Computed values

| compound | symmetry | measured | theory | atomic volume [Å³/atom] |
|---|---|---|---|---|
| Fe4Co4Ni5 | I4/m | - | DFT-r2SCAN | 11.0 |
| Rh3Cu2Sb (rhodium copper antimonide) | P-3m1, #164 | - | DFT-r2SCAN | 14.0 |
| MgPuBr4 (magnesium plutonium bromide) | P2/m, #10 | - | r2SCAN+rVV10 | 29.7 |
| Zr-Fe compound Zr2Fe | C2/m, #12 | Zr2Fe (I4/mcm): volume 19.01 Å³/atom (diffraction) | DFT-r2SCAN | 19.2 |
| BaZnIn | P63/mmc | - | DFT-r2SCAN | 31.1 |
| As2Ba3Ca3P4 | P-62m, #189 | - | r2SCAN+rVV10 | 29.2 |
| BaY2Te4 (barium yttrium telluride) | Pnma, #62 | volume 34.95 Å³/atom (diffraction) | r2SCAN+rVV10 | 35.3 |
| CCl4CuGaO | P-1, #2 | volume 24.42 Å³/atom (288 K, diffraction) | r2SCAN+rVV10 | 22.7 |
| K2Ce2PuS6 | C2/m | - | r2SCAN+rVV10 | 29.4 |
| CaPd2F8 | C2/m | - | DFT-r2SCAN | 14.2 |
| Ge2HgNiO6 | C2/c, #15 | - | r2SCAN+U | 12.2 |
| NaCuPuTe3 (sodium copper plutonium telluride) | Cmcm, #63 | - | r2SCAN+rVV10 | 28.9 |
| Ca-Y-Ag-Au compound CaYAgAu | F-43m, #216 | - | DFT-r2SCAN | 23.4 |
| As3MnS6Tl | P31c, #159 | volume 23.61 Å³/atom (294 K, diffraction) | DFT-r2SCAN | 24.7 |
| VMoAs2 (vanadium molybdenum arsenide) | Pmc2_1, #26 | - | DFT-r2SCAN | 16.0 |
| Ge(NH3)2F4 | P21/c | - | r2SCAN+rVV10 | 9.0 |
| La2CoPdC (lanthanum cobalt palladium carbide) | P4/mmm, #123 | - | DFT-r2SCAN | 20.6 |
| Ba-Au-Al compound BaAu6Al | P4/mmm, #123 | - | DFT-r2SCAN | 21.8 |
| AsSCl | P21/c | - | r2SCAN+rVV10 | 24.7 |
| Cs-Rb-Mg-Pb compound Cs3RbMg2Pb2 | Pm, #6 | - | DFT-r2SCAN | 47.9 |
| Sr2Pd4AgGa3 | P-4m2 | - | DFT-r2SCAN | 20.3 |
| Mg-Rh-Cu compound Mg12RhCu6 | Im-3, #204 | - | DFT-r2SCAN | 17.4 |
| Ba3RhN3 (barium rhodium nitride) | P6_3/m, #176 | - | DFT-r2SCAN | 22.6 |
| Au3Cl4Cs8F | R-3m, #166 | - | r2SCAN+rVV10 | 41.0 |
| Na2CaPaF8 (sodium calcium protactinium fluoride) | I-4m2, #119 | - | DFT-r2SCAN | 13.7 |
| Nb2Co3Ir3 | Pmmm | - | DFT-r2SCAN | 13.6 |
| Hf-Co-Pt compound Hf5Co2Pt | I4/mcm, #140 | - | DFT-r2SCAN | 18.0 |
| Hf2Mn3Ni | R-3m | - | DFT-r2SCAN | 15.5 |
| TaTeCl9 | P-1 | - | r2SCAN+rVV10 | 27.1 |
| Sc3HfCo8 | R3m | - | DFT-r2SCAN | 13.6 |
| ordered SeI0.5Br0.5 | C2/c, #15 | - | r2SCAN+rVV10 | 36.2 |
| K3AgHf3S8 (potassium silver hafnium sulfide) | R-3m, #166 | - | DFT-r2SCAN | 24.2 |